Compound	Symmetry	Case	Functional	Remark	Result	lab value
rock salt lead(II) sulfide	-	-	AM05	without LO-TO splitting	highest zone-center phonon 62 cm⁻¹	highest zone-centre phonon 65.04 cm⁻¹ (300 K, zone-centre TO phonon)
Fe₂Sb₃	R3̄c, #167	+1.5% equibiaxial strain in (0001)	PBEsol+DMFT	-	largest lasting moment of a d shell in the paramagnet 0.462 μB; largest instantaneous moment of a d shell 1.766 μB; mass enhancement of the quasiparticles 1.542	-
C₁₀H₆Br₂N₄	P1̄, #2	-	rVV10	doubtful: the cell isn't fully relaxed	theoretical smallest direct gap 1.573 eV	-
TiSi2-type titanium digermanide	-	under uniaxial strain of +3% in the [100] direction, other dimensions fixed	DFT-HSE06	-	theoretical band gap 0.00 eV	unstrained TiGe2 (Fddd): band gap 0 eV (metallic, no gap)
BaZnO2	P3121	-2.4% biaxial strain in the (10-10) plane	DSH	-	theoretical band gap 5.25 eV	-
Pb₅Cu₄Y₂	I4/mmm, #139	-	DFT-PBEsol	-	volume 22.0 Å³ per atom	-
Sc₄O₃	I4/mmm, #139	-	WC	-	volume 12.6 Å³ per atom	-
TaNbAs2	Cm	-	revTPSS	-	density of states within about 0.2 eV of the Fermi level 0.522 states/eV per atom	-
NbMoCN	C2/m, #12	-	DFT-PBEsol	-	volume 10.5 Å³ per atom	-
CaPdAgSi2	I-4m2	-	PET-OMat-S (machine-learned potential)	-	elastic constant C44 41.37 GPa; Poisson's ratio (Hill average) 0.321; longitudinal speed of sound in a polycrystal 5.049 km/s; transverse speed of sound in a polycrystal 2.593 km/s; elastic Debye temperature 327.2 K	-
TiCr₄C₅	R3̄m, #166	-	PET-OMat-S (machine-learned potential)	-	shear modulus (Hill average) 166.9 GPa; Young's modulus (Hill average) 414.4 GPa; elastic constant C11 484.1 GPa; elastic constant C12 154.7 GPa; elastic constant C13 167.6 GPa; elastic constant C33 457.3 GPa	-
CoMnGe	P6₃/mmc, #194	-	DFT (LDA)	-	magnetic moment 0.86 μB per atom	net moment 0.927 μB/atom